* CrP₂Se₆ (R3, rhombohedral), ε_biax = +1.5% in the (0001) plane: r2SCAN+rVV10 lattice constant a 6.250 angstrom, lattice constant c 19.82 angstrom, mass density 4.366 g/cm³, average nearest-neighbor distance 2.238 angstrom, shortest P–X distance (X in the first shell) 2.183 angstrom, d_max from P to its first coordination shell 2.209 angstrom
* TaNbAu₈Ag₂ (P4/mmm, tetragonal), uniaxial strain ∥ [001]: +1.5%: r2SCAN lattice constant a 2.897 angstrom, lattice constant c 25.02 angstrom, mass density 16.33 g/cm³, average nearest-neighbor distance 2.886 angstrom, shortest Ta–X distance (X in the first shell) 2.868 angstrom, d_max from Ta to its first coordination shell 2.897 angstrom
* Sr₇In₃O₂ (Cmmm, orthorhombic), uniaxial strain ∥ [100]: -1%: r2SCAN lattice constant a 5.079 angstrom, length of lattice vector b 25.53 angstrom, lattice constant c 5.282 angstrom, mass density 4.799 g/cm³, average nearest-neighbor distance 2.775 angstrom, shortest In–X distance (X in the first shell) 3.311 angstrom
* Zr₃Sc₃Rh₄In₆ (Amm2, orthorhombic), pressurized to 16 GPa: r2SCAN lattice constant a 6.319 angstrom, length of lattice vector b 12.51 angstrom, lattice constant c 7.223 angstrom, mass density 8.776 g/cm³, average nearest-neighbor distance 2.742 angstrom, shortest Sc–X distance (X in the first shell) 2.675 angstrom
* SrLaVO4 (I4mm): r2SCAN lattice constant a 3.868 angstrom, lattice constant c 12.59 angstrom, mass density 6.023 g/cm³, average nearest-neighbor distance 2.114 angstrom
* NaCuSe (Cmme, orthorhombic): PBEsol lattice constant a 6.847 angstrom, length of lattice vector b 8.539 angstrom, lattice constant c 4.982 angstrom, mass density 3.774 g/cm³, average nearest-neighbor distance 2.475 angstrom, shortest Cu–X distance (X in the first shell) 2.250 angstrom
* Pt₇Ni₅ (Pmm2, orthorhombic), ε_biax = -2% in the (010) plane: PBEsol lattice constant a 2.641 angstrom, length of lattice vector b 8.194 angstrom, lattice constant c 7.252 angstrom, mass density 17.55 g/cm³, average nearest-neighbor distance 2.546 angstrom, shortest Ni–X distance (X in the first shell) 2.509 angstrom
* Sc2AsSb (R-3m), P2/m order with 50% unlike pairs: r2SCAN lattice constant a 4.019 angstrom, lattice constant c 19.62 angstrom, mass density 5.185 g/cm³, average nearest-neighbor distance 2.804 angstrom
* Mn₂FeAl₃ (P4/mmm, tetragonal): PBEsol lattice constant a 2.844 angstrom, lattice constant c 9.023 angstrom, mass density 5.612 g/cm³, average nearest-neighbor distance 2.487 angstrom
* Ru₄NiCu₃Al₈ (Amm2, orthorhombic), ε_biax = +0.5% in the (010) plane: r2SCAN lattice constant a 3.017 angstrom, length of lattice vector b 5.820 angstrom, lattice constant c 23.80 angstrom, mass density 6.910 g/cm³, average nearest-neighbor distance 2.542 angstrom, shortest Ru–X distance (X in the first shell) 2.518 angstrom
* 1T-HfSe2 (P-3m1), +1.5% uniaxial strain along [0001]: HSE06+D3 lattice constant a 3.734 angstrom, lattice constant c 6.427 angstrom, mass density 7.197 g/cm³, average nearest-neighbor distance 2.660 angstrom, shortest Se–X distance (X in the first shell) 2.660 angstrom, d_max from Se to its first coordination shell 2.660 angstrom; vs measured: unstrained HfSe2 (CdI2 type, P-3m1): a = 3.744 Å; unstrained HfSe2 (P-3m1): density 7.46 g/cm³
* CdZn5SSe5 (P3m1): HSE06 lattice constant a 4.043 angstrom, lattice constant c 19.91 angstrom, mass density 5.104 g/cm³, average nearest-neighbor distance 2.453 angstrom, shortest Se–X distance (X in the first shell) 2.468 angstrom, d_max from Se to its first coordination shell 2.653 angstrom
* VMnAl2 (P4/mmm), -1.5% biaxial strain in the (001) plane: PBEsol lattice constant a 2.651 angstrom, lattice constant c 7.585 angstrom, mass density 4.980 g/cm³, average nearest-neighbor distance 2.611 angstrom, shortest Mn–X distance (X in the first shell) 2.598 angstrom, d_max from Mn to its first coordination shell 2.651 angstrom
* VTaSiC₃ (P3m1, trigonal): r2SCAN lattice constant a 3.190 angstrom, lattice constant c 8.153 angstrom, mass density 6.839 g/cm³, average nearest-neighbor distance 1.945 angstrom, shortest Si–X distance (X in the first shell) 1.916 angstrom, d_max from Si to its first coordination shell 1.928 angstrom
* Ga₂S₃ (R3̄m, rhombohedral), pressurized to 1.5 GPa: r2SCAN+D3(BJ) lattice constant a 3.506 angstrom, lattice constant c 25.57 angstrom, mass density 4.312 g/cm³, average nearest-neighbor distance 2.382 angstrom, shortest Ga–X distance (X in the first shell) 2.320 angstrom, d_max from Ga to its first coordination shell 2.320 angstrom; vs measured: Ga2S3 (Cc) at ambient pressure: density 3.7 g/cm³
* CoRh₆Pt (P4/mmm, tetragonal): PBEsol lattice constant a 5.334 angstrom, lattice constant c 3.761 angstrom, mass density 13.52 g/cm³, average nearest-neighbor distance 2.635 angstrom
* Mo₂Ga₂C (P6₃/mmc, hexagonal): r2SCAN lattice constant a 3.052 angstrom, lattice constant c 17.97 angstrom, mass density 7.867 g/cm³, average nearest-neighbor distance 2.251 angstrom, shortest C–X distance (X in the first shell) 2.115 angstrom, d_max from C to its first coordination shell 2.115 angstrom; vs measured: a = 3.031, c = 18.11 Å
* Cd₃S₂Te (P6₃mc, hexagonal): r2SCAN lattice constant a 4.320 angstrom, lattice constant c 21.16 angstrom, mass density 5.136 g/cm³, average nearest-neighbor distance 2.593 angstrom
* Pt₃HgIn₂ (P4/mmm, tetragonal), ε_biax = +4.5% in the (001) plane: r2SCAN lattice constant a 3.200 angstrom, lattice constant c 10.45 angstrom, mass density 15.75 g/cm³, average nearest-neighbor distance 2.821 angstrom, shortest Pt–X distance (X in the first shell) 2.786 angstrom, d_max from Pt to its first coordination shell 3.200 angstrom
* PtCu₈ (I4/mmm, tetragonal): r2SCAN lattice constant a 7.679 angstrom, lattice constant c 3.652 angstrom, mass density 10.85 g/cm³, average nearest-neighbor distance 2.515 angstrom
* WMoSi3C5 (R3m): PBEsol lattice constant a 3.086 angstrom, lattice constant c 41.02 angstrom, mass density 6.242 g/cm³, average nearest-neighbor distance 1.916 angstrom
* Ge₄SeTe₃ (Pmc2₁, orthorhombic), ε_biax = +1.5% in the (001) plane: r2SCAN+rVV10 lattice constant a 8.374 angstrom, length of lattice vector b 4.312 angstrom, lattice constant c 12.02 angstrom, mass density 5.758 g/cm³, average nearest-neighbor distance 2.696 angstrom, shortest Se–X distance (X in the first shell) 2.558 angstrom
* La₂MnIr₃P₄ (P4̄m2, tetragonal): PBEsol lattice constant a 4.161 angstrom, lattice constant c 9.451 angstrom, mass density 10.49 g/cm³, average nearest-neighbor distance 2.515 angstrom
* InScPt2Ga2 (P-3m1), at 2.5 GPa: r2SCAN lattice constant a 4.373 angstrom, lattice constant c 6.165 angstrom, mass density 11.21 g/cm³, average nearest-neighbor distance 2.660 angstrom, shortest Pt–X distance (X in the first shell) 2.529 angstrom, d_max from Pt to its first coordination shell 3.308 angstrom
* Ag2NiSn (P4/nmm): PBEsol lattice constant a 4.154 angstrom, lattice constant c 7.482 angstrom, mass density 10.11 g/cm³, average nearest-neighbor distance 2.698 angstrom
* VPt₈ (I4/mmm, tetragonal): r2SCAN lattice constant a 8.341 angstrom, lattice constant c 3.882 angstrom, mass density 19.82 g/cm³, average nearest-neighbor distance 2.707 angstrom
* SrGeBr₆ (Fm3̄m, cubic): HSE06 lattice constant a 11.03 angstrom, mass density 3.164 g/cm³, average nearest-neighbor distance 2.545 angstrom
* Sc₂C₃N₆ (R3̄c, rhombohedral), pressurized to 5 GPa: HSE06 lattice constant a 5.799 angstrom, lattice constant c 28.88 angstrom, mass density 2.487 g/cm³, average nearest-neighbor distance 1.385 angstrom, shortest N–X distance (X in the first shell) 1.214 angstrom, d_max from N to its first coordination shell 1.214 angstrom
* wolframite-type NiMoO₄ (P2/c, monoclinic), pressurized to 5 GPa: HSE06 lattice constant a 4.557 angstrom, length of lattice vector b 5.629 angstrom, lattice constant c 4.820 angstrom, mass density 5.874 g/cm³, average nearest-neighbor distance 1.842 angstrom, shortest Mo–X distance (X in the first shell) 1.768 angstrom
* Ruddlesden–Popper Sr₃Ru₂O₇ (I4/mmm, tetragonal), ε_biax = -2.4% in the (001) plane: r2SCAN lattice constant a 3.850 angstrom, lattice constant c 20.69 angstrom, mass density 6.248 g/cm³, average nearest-neighbor distance 2.107 angstrom, shortest O–X distance (X in the first shell) 1.925 angstrom, d_max from O to its first coordination shell 2.024 angstrom; vs measured: unstrained Sr3Ru2O7 (I4/mmm): a = 3.887, c = 20.732 Å (295 K, powder X-ray diffraction)
* ZnS (P6₃mc, hexagonal): r2SCAN lattice constant a 3.810 angstrom, lattice constant c 43.55 angstrom, mass density 4.138 g/cm³, average nearest-neighbor distance 2.333 angstrom, shortest Zn–X distance (X in the first shell) 2.332 angstrom, d_max from Zn to its first coordination shell 2.338 angstrom; vs measured: ZnS (wurtzite, P63mc): density 4.09 g/cm³ (natural mineral)
* chalcopyrite AgInSe₂: PBEsol lattice constant a 6.064 angstrom, lattice constant c 11.88 angstrom, mass density 5.785 g/cm³, average nearest-neighbor distance 2.608 angstrom; vs measured: a = 6.102, c = 11.69 Å (chalcopyrite, 298 K), density 5.81 g/cm³ (chalcopyrite, X-ray)